With LDA, we obtain for the (11-20) surface of MgSc4C2S (space group P-6m2) (6.7 Å film) an average DOS within approximately ±0.2 eV of the Fermi level of 0.469 states/eV per atom.
Calculations on MgHgZn2S4 (space group R3m) with PET-OMat-S (machine-learned potential) yield a lowest q = 0 optical phonon frequency ν_opt (minus sign if imaginary) of 32.50 1/cm.
With MS-PBEl, we obtain for the (001) surface of Y2GaTe (space group Cmcm) (10.3 Å film) an average DOS within approximately ±0.2 eV of the Fermi level of 0.688 states/eV per atom.
With HSEsol, we obtain for the (110) surface of Ta4NbMo5 (space group P4/mmm) (4.5 Å film) (remark: doubtful: it includes the strain energy of another functional's geometry) a surface energy γ of 3.2 J/m^2.
With r²SCAN, we obtain for the neutral Y vacancy in YRuIn3 (space group Pm-3m) (30-atom host supercell, chemical potentials taken from the elemental phases) a formation energy E_f of 2.0 eV.
Calculations on RbCaCl3 (space group P4/mbm) with r2SCAN+D4 (remark: doubtful: it includes the strain energy of another functional's geometry) yield an E_form of -2.6 eV atom⁻¹.
With r²SCAN, we obtain for SrGa2Te4 (space group Cccm) a unit-cell edge length a of 6.775 Å, a b-axis lattice constant of 11.79 Å and a unit cell dimension c of 11.84 Å. In the lab, it shows a = 6.74, b = 11.621, c = 11.634 Å (diffraction, on the paper's own axes).
Calculations on a Ba atom occupying a K lattice site in K2NaMnCl6 (space group I4/m) (substituted fraction x = 1/6) with PBEsol+U yield a net spin magnetisation per cell of 13 μ_B and a highest spin magnetic moment among all atomic sites of 4.348 μ_B.
Calculations on a Cu atom occupying a Mg lattice site in Mg2HgZnSe4 (space group I-42m) (substituted fraction x = 1/8) with WC (remark: doubtful) yield a net spin magnetisation per cell of 0.494 μ_B and a highest spin magnetic moment among all atomic sites of 0.147 μ_B.
With r²SCAN, we obtain for the (100) Ba2Y2Ge2O surface (space group I4/mmm) (film 7.0 angstroms in thickness) a ⟨d_NN⟩ of 2.746 Å, a slab thickness between the outermost nuclei of 4.788 Å and a minimum atomic pair distance r_min of 2.239 Å.
With HSE06, we obtain for a (100) film of SrAl2Te4 (about 12 Å thick (on the ordered crystal's own axes)) a valence band maximum below the vacuum level of 6.0 eV.
With PBEsol, we obtain for the (010) SrAg2GaSn surface (space group Imm2) (film 4.5 angstroms in thickness) an average DOS within approximately ±0.2 eV of the Fermi level of 0.582 states/eV per atom.
With PET-MAD-S 1.6 (machine-learned potential), we obtain for Mg4Cd4S4Te3Se (space group I4/mmm) a K_0 of 64 GPa.
With r²SCAN, we obtain for SnSi (space group P21) (remark: doubtful: it includes the strain energy of another functional's geometry) an E_form of 0.3 eV atom⁻¹.
Calculations on Cd4HgSeTe4 (space group Imm2) with r²SCAN yield an average volume per atom of 34 Å³ per atom.
Calculations on the (11-20) ZrCuSn surface (space group P-6m2) (film 8.8 angstroms in thickness) with r²SCAN yield an average DOS within approximately ±0.2 eV of the Fermi level of 0.541 states/eV per atom.
With LDA, we obtain for a nanosheet of HfZr2Se3Te3 (space group Cm) (2-layer slab) a work function φ of 5.2 eV.
With r²SCAN, we obtain for the (001) UMoC2 surface (space group Pnma) (film 11.0 angstroms in thickness) an average DOS within approximately ±0.2 eV of the Fermi level of 1.059 states/eV per atom.
Calculations on Mg3Y3PtCu2 (space group P-62m) with PBEsol yield an average DOS within approximately ±0.4 eV of the Fermi level of 0.908 states/eV per atom.
Calculations on a Sr atom occupying a La lattice site (13-fold site) in La6CoTe2 (space group P31m) (substituted fraction x = 1/18) with PET-OMat-S (machine-learned potential) yield an energy of substitution of 0.3 eV.
Calculations on the (100) BaAgSeF surface (space group P4/nmm) (film 6.5 angstroms in thickness) with PET-MAD-S 1.6 (machine-learned potential) yield a surface energy γ of 0.7 J/m^2.
With BEEF-vdW, we obtain for the (110) Ba2SrMg surface (space group P4mm) (film 6.0 angstroms in thickness) a calculated electronic band gap of 0.0 eV.
Calculations on a Se atom occupying a S lattice site in a sheet of InBiS (substituted fraction x = 1/12) with HISS yield a calculated largest energy gap near the Fermi level of 2.175 eV and a calculated HOMO-LUMO energy gap ΔE_HL of 2.175 eV.
Calculations on FeSi2 (space group Cmce) with AM05 (remark: doubtful: it includes the strain energy of another functional's geometry) yield an E_form of -0.6 eV atom⁻¹. When it is measured, the formation enthalpy is -81.17 kJ/mol, or -0.2804 eV/atom (beta-lebanite).